Computed values

A 2D form of anhydrous lithium hydroxide (LiOH) [P4/nmm, No. 129] (3 layers) was studied in HSE06@PBE, where its ionization potential (IP) equals 6.4 eV. Within r²SCAN, La4Pt4Bi3Sb [P-43m] is found to have a ΔEf of -1.2 eV/atom. Within GGA-PBE, Sn2Sb2SeTe4 [Cm] (remark: doubtful: it includes the strain energy of another functional's geometry) is found to have a ΔEf of -0.1 eV/atom. A Hg dopant on an In site (Hg_In) (site 2 of 5) in In5AlP6 (indium aluminum phosphide) [Pm, No. 6] (1 in 10) was studied in LDA, where its calculated maximum bandgap in the neighbourhood of the Fermi energy equals 0.819 eV and its calculated HOMO-LUMO energy gap ΔEHL equals 0.000 eV. A neutral O vacancy defect (Vac_O) (site 2 of 6) in Mg5ZnO6 (magnesium zinc oxide) [Cm, No. 8] (36-atom cell, from the pure elements) was studied in GGA-PBEsol, where its formation enthalpy equals 6.3 eV. the monoclinic cobalt monogermanide (100) surface (11.3 Å film) was studied in r²SCAN (remark: doubtful: it includes the strain energy of another functional's geometry), where its surface energy σ equals 1.8 J/m². Within EAM (force field), the (010) surface of MgAl4 [P-1] (18.8 Å film) (remark: doubtful) is found to have a surface energy σ of 1.0 J/m². The (11-20) surface of Nb3CN2 [P-6m2] (6.0 Å film) was studied in GGA-PBE, where its density of states within about 0.2 eV of the Fermi energy equals 0.613 states/eV per atom. Within HSE06@PBE, the (10-11) surface of T2-MgAl2C2 [P-3m1] (7.9 Å film) is found to have a calculated band gap Eg of 2.2 eV. A neutral Ge vacancy defect (Vac_Ge) (site 3 of 3) in SnGe3Si2N8 [Pm, No. 6] (28-atom cell) was studied in GGA-PBE, where its total magnetic moment per cell equals 4 Bohr magnetons. In experiments on BN (F-43m), the volume is 5.91 Å³/atom (diffraction). w-boron nitride was studied in GGA-PBEsol, where its volume per atom equals 6 Å^3/atom. SnGeSi6O16 [C2] was studied in r²SCAN (remark: doubtful), where its harmonic average of the effective mass of holes over crystal directions equals 3.377 mₑ. A Sc dopant on a Zr site (Sc_Zr) (site 1 of 2) in Hf3Zr2S5Te5 [P3m1, No. 156] (25% Sc) was studied in r2SCAN+D3(BJ), where its density of states within about 0.4 eV of the Fermi energy equals 0.193 states/eV per atom. The (001) surface of C49 TiSi2 [Cmcm] (5.3 Å film) was studied in rSCAN (remark: doubtful: it includes the strain energy of another functional's geometry), where its surface energy σ equals 1.8 J/m². A 2D form of Sn2S3Se [Cm, No. 8] (2 layers) was studied in PBE+D3(BJ), where its mean NN distance equals 2.607 Å, its thickness t measured between outermost atomic centres equals 9.015 Å and its average interlayer distance d equals 5.897 Å. Within GW (G₀W₀@PBE), GaAlN2 (gallium aluminum nitride) [P3m1, No. 156] is found to have a calculated band gap Eg of 4.3 eV.